1. MnFe2Al (space group I4/mmm), -1% biaxial strain in the (100) plane: WC (remark: doubtful) magnetic moment 0.34 μB/atom [measured: unstrained MnFe2Al (L2_1, Fm-3m): saturation moment per atom 0.395 μB]
2. CoNiCu2 (space group Pmm2), +1.5% uniaxial strain along [001], other dimensions held: LDA magnetic moment 0.50 μB/atom
3. MnFePtCo9 (space group P3m1), +2% biaxial strain in the (0001) plane: PBE magnetic moment 1.78 μB/atom
4. L12 PtNi3: PBE magnetic moment 0.61 μB/atom [measured: saturation moment per atom 0.415 μB (Cu3Au type, 0 K, ordered state)]
5. tetragonal ErCuNiSi2 (space group I-4m2): PBE magnetic moment 0.52 μB/atom
6. monoclinic Sr4Cr6SO16 (space group C2): PBE+U magnetic moment 0.00 μB/atom
7. tetragonal Fe2OSe (space group P4/mmm): rVV10 (remark: not the ground state) magnetic moment 1.48 μB/atom
8. TiVI6 (space group P-31m): PBE+D3(BJ) magnetic moment 0.32 μB/atom
9. Li2CoCl4 (space group Cmmm): PBE magnetic moment 0.43 μB/atom [measured: saturation moment per atom 0.34 μB (powder, in a saturating field, 2.5 K, SQUID magnetisation at 70 kOe)]
10. CsCl-type MnHg: PBEsol (remark: not the ground state) magnetic moment 1.86 μB/atom
11. Fe7Al2Ga2 (space group P-6m2): PBEsol magnetic moment 1.34 μB/atom
12. hexagonal CsRb2Mn3F9 (space group P63/mmc): r2SCAN magnetic moment 0.00 μB/atom
13. monoclinic Pt4VSi3 (space group Pm): PBE magnetic moment 0.23 μB/atom
14. orthorhombic Cu2MnSn (space group Ama2): PBEsol (remark: not the ground state) magnetic moment 0.66 μB/atom [measured: Cu2MnSn (Fm-3m): saturation moment per atom 1.028 μB (saturation magnetisation)]
15. AuMnP (space group P-62m): PBEsol magnetic moment 1.12 μB/atom
16. hexagonal ReWS2Se2 (space group P-6m2): optB88-vdW magnetic moment 0.05 μB/atom
17. cubic Fe3Si (space group Fm-3m): r2SCAN magnetic moment 1.57 μB/atom [measured: saturation moment per atom 1.15 μB (D0_3, polycrystal, 300 K, MPMS magnetometry)]
18. orthorhombic Ir11Ni2Zn4C6 (space group Pmmm): PBE magnetic moment 0.08 μB/atom
19. rhombohedral CoGe (space group R-3m), -0.5% biaxial strain in the (11-20) plane: PBEsol magnetic moment 0.10 μB/atom
20. tetragonal Fe3CoNi2 (space group P4/mmm), +2% biaxial strain in the (001) plane: r2SCAN magnetic moment 1.95 μB/atom
21. MnZn (space group Pm-3m), -1% biaxial strain in the (110) plane: PBE magnetic moment 1.38 μB/atom
22. LiErSe2 (space group R-3m): PBEsol magnetic moment 0.72 μB/atom
23. NbNi3 (space group Pm-3m), at 7.5 GPa: PBEsol magnetic moment 0.08 μB/atom
24. WCo3PtPd3 (space group P-4m2): PBEsol magnetic moment 0.40 μB/atom
25. B2 AgGd: LDA magnetic moment 3.55 μB/atom
26. 1T-FeCl2 (space group P-3m1), on the lattice of FeBr2: r2SCAN+rVV10 magnetic moment 1.33 μB/atom [measured: unstrained FeCl2 (R-3m): saturation moment per atom 1.467 μB (single crystal, in a saturating field, 4.2 K, saturation magnetisation above the metamagnetic transition)]
27. tetragonal RbCuVN2 (space group P-4m2): LDA magnetic moment 0.00 μB/atom
28. monoclinic Ag2V3BiO8 (space group P2/c): r2SCAN magnetic moment 0.14 μB/atom
29. cubic LaFeO3 (space group Pm-3m): LDA magnetic moment 0.60 μB/atom [measured: LaFeO3 (orthorhombic perovskite, Pnma): saturation moment per atom 0.0088 μB (single crystal, in a saturating field, weak ferromagnetic moment of canted antiferromagnet)]
30. MnHg2S3 (space group I-4m2), +1.5% biaxial strain in the (100) plane: PBE magnetic moment 0.00 μB/atom
31. cubic TiF2 (space group Fm-3m): r2SCAN magnetic moment 0.67 μB/atom
32. CoZnO2 (space group P3m1), +1.5% biaxial strain in the (0001) plane: TPSS (remark: not the ground state) magnetic moment 0.75 μB/atom